Computed values

* Pr3Ga3Ge2O10S3 (P-62c): r2SCAN meta-GGA E_f -2.35 eV atom⁻¹
* rhombohedral ScCl3 (R-3, No. 148): BLYP (remark: it relaxed far from the starting structure) E_f -2.24 eV atom⁻¹ [observed: formation enthalpy = -922 kJ/mol (298 K)]
* hexagonal SrFe12O19 (P6_3/mmc, No. 194): PBE+D3 (remark: D3 may have made this false) E_f -1.41 eV atom⁻¹
* Zn3P2S8 (P-4n2): MS2 E_f -0.49 eV atom⁻¹
* corundum-type Ti2O3 (R-3c, No. 167): r2SCAN+U E_f -3.13 eV atom⁻¹ [observed: formation enthalpy = -1520.9 kJ/mol (β, 298 K)]
* calcite-type CdCO3: HSEsol E_f -1.47 eV atom⁻¹ [observed: formation enthalpy = -752.1 kJ/mol, or -1.559 eV/atom (otavite, 298.15 K, solubility)]
* SrZrO3 (Pnma): HSE06 hybrid DFT E_f -3.42 eV atom⁻¹ [observed: formation enthalpy = -1767.3 kJ/mol, or -3.6634 eV/atom (298 K)]
* tetragonal Mo5Si3 (I4/mcm, No. 140): PET-OMat (a learned potential that was trained on PBE), at its own relaxed structure and not DFT's E_f -0.40 eV atom⁻¹ [observed: formation enthalpy = -309.62 kJ/mol (298 K)]
* theta-Fe4Al13 (C2/m): HSEsol E_f -0.12 eV atom⁻¹
* α-Li2IrO3 (C2/m, No. 12): HSE06+D3 E_f -1.48 eV atom⁻¹
* Pd2HfIn (Fm-3m): PBE+D3 E_f -0.70 eV atom⁻¹
* YAH (YAlO3): LAK E_f -3.49 eV atom⁻¹ [observed: YAlO3 (perovskite, Pnma): formation enthalpy = -1813.4 kJ/mol (298 K)]
* cubic Laves phase LuAl2 (Fd-3m, No. 227): DFT-LDA E_f -0.50 eV atom⁻¹
* orthorhombic Ba3P3O10Cl (Pca2_1, No. 29): DFT-LDA E_f -3.03 eV atom⁻¹
* 3R-LaCuO2: HSE06+D3 E_f -2.38 eV atom⁻¹
* tetragonal MnNi (P4/mmm, No. 123): BEEF-vdW E_f -0.22 eV atom⁻¹
* diopside (CaMgSi2O6) (C2/c): RPBE E_f -2.74 eV atom⁻¹ [observed: formation enthalpy = -3206.2 kJ/mol (diopside, 298 K)]
* rock salt ThC (Fm-3m, No. 225): r2SCAN, corrected for spin-orbit coupling E_f -0.44 eV atom⁻¹ [observed: formation enthalpy = -29.6 kcal/mol (298.15 K, combustion calorimetry)]
* tetragonal TiAu2 (I4/mmm, No. 139): r2SCAN+D3 E_f -0.49 eV atom⁻¹
* orthorhombic Cr3B4 (Immm, No. 71): RPBE E_f -0.44 eV atom⁻¹ [observed: formation enthalpy = -281.2 kJ/mol (orthorhombic, 298 K)]
* InI (Cmcm): PBE+D3 E_f -0.47 eV atom⁻¹ [observed: formation enthalpy = -116.3 kJ/mol (298 K)]
* D022 TaAl3: r2SCAN meta-GGA E_f -0.37 eV atom⁻¹ [observed: formation enthalpy = -26.1 kcal/mol (298 K)]
* ScAu (Pm-3m): vdW-DF2 E_f -0.84 eV atom⁻¹ [observed: formation enthalpy = -152 kJ/mol]
* cubic Sr(NO3)2 (Pa-3, No. 205): revTPSS E_f -1.06 eV atom⁻¹ [observed: formation enthalpy = -978.2 kJ/mol (298 K)]
* marcasite-type OsAs2: r2SCAN meta-GGA E_f -0.29 eV atom⁻¹
* L12 CrPt3: r2SCAN+D3 E_f -0.33 eV atom⁻¹
* GaP: MACE-MPA-0 (a learned potential that was trained on PBE), at its own relaxed structure and not DFT's E_f -0.43 eV atom⁻¹ [observed: formation enthalpy = -102.5 kJ/mol (zincblende, 300 K)]
* Heusler Rh2MnGe: optB88-vdW E_f -0.40 eV atom⁻¹
* LiSn2As2 (R-3m): LAK E_f -0.19 eV atom⁻¹
* monoclinic CrS: r2SCAN meta-GGA E_f -0.89 eV atom⁻¹ [observed: formation enthalpy = -155.65 kJ/mol (monoclinic, 298 K)]
* hexagonal Ti3GeC2 (P6_3/mmc, No. 194): LAK E_f -0.83 eV atom⁻¹
* half-Heusler TiNiSn (F-43m): revPBE+D3 E_f -0.53 eV atom⁻¹